First-principles data

## LaRu<sub>3</sub>Si<sub>2</sub> (P6/mmm)
GGA-PBEsol results
energy of formation: -0.65 eV/atom

## CoPdTe<sub>4</sub> (P2/m), biaxially strained by -2.4% in the (001) plane
LDA results
longest distance from Co to its first shell of neighbours: 2.502 Å
strain normal to the (001) plane: 1.865 %

## Ca2TiSnO6 (Pmm2)
GGA-PBE results
volume: 13.0 Å³/atom

## monoclinic gallia, biaxially strained by +3% in the (100) plane
GFN1-xTB (tight binding) results
volume: 11.4 Å³/atom
experimental value: unstrained Ga2O3 (C2/m): volume = 10.44 Å³/atom (273 K, diffraction)

## layered perovskite K<sub>2</sub>MgF<sub>4</sub>
PET-MAD-S 1.6 (machine-learned potential) results
volume: 14.7 Å³/atom

## BaSrZr2O6 (P4/mmm), +1.8% shear strain between [100] and [001]
optB88-vdW results
remark: doubtful: the result may have an error that comes from the set-up or the analysis
mean electron mass: 0.49 m_e

## Sn<sub>3</sub>Si (P3m1)
GGA-PBE results
density: 4.950 g/cm³
mean distance to the nearest neighbour: 2.710 Å
lattice constant a: 4.481 Å
lattice constant c: 22.23 Å
mean distance from the Sn site to its 4 nearest neighbours: 2.780 Å

## CrFeCo4Ge2 (R-3m), +2% biaxial strain in the (0001) plane
PET-OMat-S (machine-learned potential) results
energy relative to the unstrained cell: 10.79 meV/atom
mean in-plane stress, positive in tension: 7.067 GPa

## GaAlSb<sub>2</sub> (P3m1), +1% axial strain in the [1-100] direction
PET-OMat-S+D3(BJ) (machine-learned potential) results
lowest optical phonon at the zone centre (negative if imaginary): 40.98 cm⁻¹

## MgZnO<sub>2</sub> (R-3m)
GGA-PBEsol results
remark: without LO-TO splitting
top optical phonon: 535 cm-1

## KLaSn<sub>2</sub>S<sub>6</sub> (P4/mmm)
GGA-PBEsol results
lattice constant a: 4.892 Å
lattice constant c: 10.23 Å
density: 4.123 g/cm³
mean distance to the nearest neighbour: 2.685 Å

## B<sub>2</sub>NP (C2/m)
rev-vdW-DF2 results
lattice constant a: 14.40 Å
lattice constant b: 2.832 Å
lattice constant c: 5.047 Å
density: 2.268 g/cm³
mean distance to the nearest neighbour: 1.562 Å
β of the conventional cell: 108.5 °

## Chevrel-phase LiMo<sub>6</sub>Se<sub>8</sub>, biaxially strained by -4.5% in the (0001) plane
GGA-PBE results
density of states within about 0.4 eV of the Fermi level: 0.495 states/eV per atom

## cinnabar-type mercuric selenide
PBE+D3(BJ) results
volume: 25.9 Å³/atom
experimental value: HgSe (F-43m): volume = 28.15 Å³/atom (diffraction)

## magnesium indium selenide, 2D sheet
HSE06@PBE results
electron affinity: 4.19 eV

## filled skutterudite EuOs<sub>4</sub>Sb<sub>12</sub>, +3% strain along [111], no Poisson relaxation
GGA-PBE results
remark: doubtful
density of states within about 0.4 eV of the Fermi level: 0.575 states/eV per atom
spin polarisation near the Fermi level: 27.87 %

## AlNi (R-3m), +4.5% biaxial strain in the (0001) plane
r²SCAN results
density of states within about 0.2 eV of the Fermi level: 0.360 states/eV per atom
mean Fermi velocity: 7.039 10⁵ m/s
energy relative to the unstrained cell: 40.87 meV/atom
mean in-plane stress, positive in tension: 11.08 GPa

## cobalt monoaluminide (R-3m), biaxially strained by -1% in the (0001) plane
GGA-PBEsol results
remark: doubtful
spin polarisation near the Fermi level: -18.08 %

## MgNbO<sub>3</sub> (Pm-3m)
GGA-PBE results
density of states within about 0.2 eV of the Fermi level: 0.304 states/eV per atom

## WMo (Cmmm), biaxially strained by +0.75% in the (010) plane
EAM (force field) results
lowest optical phonon at the zone centre (negative if imaginary): 145.0 cm⁻¹

## Cd<sub>3</sub>Mg<sub>4</sub>S<sub>4</sub>Se<sub>3</sub> (R3m), biaxially strained by +2.4% in the (11-20) plane
PET-OMat-S (machine-learned potential) results
volume: 26.7 Å³/atom

## NbW<sub>3</sub>Se<sub>8</sub> (Pmm2), -3% strain along [100], no Poisson relaxation
r2SCAN+D3(BJ) results
density of states within about 0.4 eV of the Fermi level: 0.251 states/eV per atom
energy relative to the unstrained cell: 12.46 meV/atom
uniaxial stress, positive in tension: -6.534 GPa

## marcasite-type ruthenium diarsenide
LDA results
shear modulus (Hill average): 118.8 GPa
Young's modulus (Hill average): 291.4 GPa
Poisson's ratio (Hill average): 0.226
longitudinal speed of sound in a polycrystal: 6.286 km/s
transverse speed of sound in a polycrystal: 3.740 km/s

## Hf2InC MAX phase (P63/mmc), +1.2% uniaxial strain along [1-100]
SevenNet-0 (machine-learned potential) results
volume: 18.0 Å³/atom